{"compound": "HgSr", "space_group": "Pm-3m, #221", "experiment": "volume 30.93 Å³/atom (diffraction)", "method": "r²SCAN", "atomic volume [A^3/atom]": 31.4}
{"compound": "ordered Mg0.25Zn0.75O", "space_group": "Cm, #8", "system": "-1.5% (100) biaxial strain", "method": "rigid-ion Morse (force field)", "atomic volume [A^3/atom]": 11.6}
{"compound": "ordered PbTe0.5S0.5", "space_group": "R-3m, #166", "method": "r²SCAN", "atomic volume [A^3/atom]": 30.5}
{"compound": "GaBP2", "space_group": "R3m", "system": "+1% biaxial strain in the (0001) plane", "method": "PET-OMAD-S (machine-learned potential)", "atomic volume [A^3/atom]": 15.8}
{"compound": "FeNbO6Pb2", "space_group": "P4/mmm, #123", "system": "+0.8% (001) biaxial strain", "method": "MACE-MPA-0 (machine-learned potential)", "atomic volume [A^3/atom]": 13.5}
{"compound": "NiSi2", "space_group": "Fm-3m", "system": "-1% biaxial strain in the (111) plane", "experiment": "unstrained NiSi2 (Fm-3m): volume 13.17 Å³/atom (diffraction)", "method": "SevenNet-l3i5 (machine-learned potential)", "atomic volume [A^3/atom]": 13.3}
{"compound": "SnGeN2", "space_group": "Ima2", "system": "-2.25% biaxial strain in the (001) plane", "method": "r²SCAN", "atomic volume [A^3/atom]": 13.5}
{"compound": "hcp germanium", "space_group": "P6_3/mmc, #194", "experiment": "Ge (Fd-3m): volume 22.63 Å³/atom (298 K, diffraction)", "method": "PET-OMat-S (machine-learned potential)", "atomic volume [A^3/atom]": 19.4}
{"compound": "cobalt monosilicide", "space_group": "Pnma, #62", "method": "LDA", "atomic volume [A^3/atom]": 11.1}
{"compound": "fluorite-type gold dialuminide", "system": "+0.75% uniaxial strain parallel to [001]", "experiment": "unstrained AuAl2 (Fm-3m): volume 18.00 Å³/atom (diffraction)", "method": "PBE", "atomic volume [A^3/atom]": 18.6}
{"compound": "Li3NbS4", "space_group": "P-43m, #215", "system": "+2.25% (001) biaxial strain", "method": "PET-OMat-S (machine-learned potential)", "atomic volume [A^3/atom]": 29.4}
{"compound": "NbSe8Ta2W", "space_group": "P-1, #2", "method": "PBE", "atomic volume [A^3/atom]": 22.0}
{"compound": "RuCrCN", "space_group": "P63mc", "system": "at 5 GPa", "method": "MACE-MPA-0 (machine-learned potential)", "atomic volume [A^3/atom]": 8.5}
{"compound": "ordered Ta0.5Nb0.5Bi", "space_group": "Imm2, #44", "method": "rVV10", "atomic volume [A^3/atom]": 24.0}
{"compound": "ordered WS0.5Se1.5", "space_group": "P3m1, #156", "system": "+0.75% uniaxial strain parallel to [1-100]", "method": "rVV10", "atomic volume [A^3/atom]": 20.6}
{"compound": "Si2TaZr", "space_group": "R-3m, #166", "system": "+2% (0001) biaxial strain", "method": "PW91", "atomic volume [A^3/atom]": 18.5}
{"compound": "wurtzite copper monoiodide", "space_group": "P6_3mc, #186", "system": "+3% uniaxial strain parallel to [0001]", "experiment": "unstrained CuI (P63mc): volume 28.51 Å³/atom (diffraction)", "method": "LDA", "atomic volume [A^3/atom]": 25.5}
{"compound": "BrCs2I5Ti", "space_group": "I4mm, #107", "method": "LDA", "atomic volume [A^3/atom]": 36.5}
{"compound": "Al2IrMnPt4", "space_group": "R-3m, #166", "method": "PET-OMat-S (machine-learned potential)", "atomic volume [A^3/atom]": 15.0}
{"compound": "ordered In0.5Al0.5P0.5As0.5", "space_group": "P3m1, #156", "system": "-2.4% (0001) biaxial strain", "method": "revPBE+D3(BJ)", "atomic volume [A^3/atom]": 22.8}
{"compound": "As5Au2Cu4Gd2", "space_group": "I4/mmm, #139", "method": "PBE+U", "atomic volume [A^3/atom]": 18.7}
{"compound": "AgCo2Ni", "space_group": "P4/mmm, #123", "method": "EAM (force field)", "atomic volume [A^3/atom]": 12.9}
{"compound": "Bi2CrV", "space_group": "P-3m1, #164", "system": "-0.8% (0001) biaxial strain", "method": "SevenNet-0 (machine-learned potential)", "remark": "doubtful: it relaxed to a cell whose proportions differ from the given one's by over 8%", "atomic volume [A^3/atom]": 23.0}
{"compound": "Ga2InSb3", "space_group": "Imm2, #44", "system": "+1% (001) biaxial strain", "method": "PBE+D3(BJ)", "atomic volume [A^3/atom]": 31.4}